Computed values

formula, symmetry, case, method, remark, result, expt.
monoclinic Al₄GeO₈, "C2/m, #12", -, PBEsol, -, B0 180 GPa, -
Nb2BP, P63/mmc, -, r²SCAN, -, ρ 6.665 g/cc; average nearest-neighbor distance ⟨dNN⟩ 2.361 Å; a-axis length 3.348 Å; c lattice constant 11.68 Å; mean P-site bond distance (CN = 6) 2.567 Å, -
hexagonal Ga₂TeS, "P6₃mc, #186", -, PBEsol+D3(BJ), -, V/N 24.7 Å³/atom, -
orthorhombic NiBaO₂, "Cmcm, #63", applied [001]–[010] shear of +1.2%, PBEsol, without LO-TO splitting, ω_max(Γ) 597 cm-1, -
monoclinic AlGa₂AsTe₃, "Cm, #8", -, LDA, -, E_f -0.34 eV atom⁻¹, -
orthorhombic RbCN, "Pmmn, #59", -, PET-OMat-S (machine-learned potential), without LO-TO splitting, ω_max(Γ) 2116 cm-1, -
tetragonal AuCs₂Br, "P4/mmm, #123", -, r²SCAN, -, E_f -1.24 eV atom⁻¹, -
ScZrCuZn, P4mm, -, r2SCAN+D3(BJ), -, E_f -0.27 eV atom⁻¹, -
trigonal Bi₂Be₂LiNa, "P-3m1, #164", -, PBEsol, -, E_f -0.05 eV atom⁻¹, -
cubic SnFeMnTa, "F-43m, #216", -, r²SCAN, -, lowest optical phonon frequency at Γ (imaginary shown as negative) 166.8 cm-1, -
monoclinic PtHgCl₆, "C2/m, #12", -, rVV10, -, E_f -0.65 eV atom⁻¹, -
cubic TlRuBa₂O₆, "Fm-3m, #225", -, LDA, not the ground state, magnetic moment 0.29 μ_B/atom, -
HfTi2B6, P6/mmm, on the lattice of HfZr2B6, r²SCAN, -, DOS within ~0.2 eV of EF 0.143 states/eV per atom, -
orthorhombic TaCa₂CsO₅, "Immm, #71", -, MACE-MPA-0 (machine-learned potential), -, B0 106 GPa, -
cubic IrMoGe, "F-43m, #216", using the TiIrGe cell parameters, HISS+SOC, -, calculated VBM–CBM gap 0.00 eV, -
tetragonal Al₂InPAs₂, "I-4m2, #119", at p = 1 GPa, LDA, -, V/N 22.7 Å³/atom, -
TaN, P-62m, +1.6% biaxial strain in the (0001) plane, TM, -, V/N 11.6 Å³/atom, unstrained TaN (P-62m): volume 11.34 Å³/atom (diffraction)
AlBNP, Pmc21, +3% biaxial strain in the (100) plane, evGW0@r2SCAN, "doubtful: the pseudopotential, basis or grid may have caused an error", calculated VBM–CBM gap 1.64 eV, -
tetragonal InAuAg₂, "P4/mmm, #123", using the Pd₂AuIn cell parameters, r²SCAN, without LO-TO splitting, ω_max(Γ) 192 cm-1, -
tetragonal Ir₂SrSi₂, "I4/mmm, #139", -, TPSS, -, V/N 17.7 Å³/atom, -
SnSi7, R3m, -, MS0, -, V/N 21.8 Å³/atom, -
tetragonal Ca₃BaTe₄, "P4/mmm, #123", -, rev-vdW-DF2, -, calculated VBM–CBM gap 1.33 eV, -
cubic TiAg₃KSe₄, "P-43m, #215", -, GAM, -, calculated Eg (direct) 1.566 eV, -
monoclinic Cs₄H₄TeS₃, "Cm, #8", -, PBEsol, without LO-TO splitting, ω_max(Γ) 3957 cm-1, -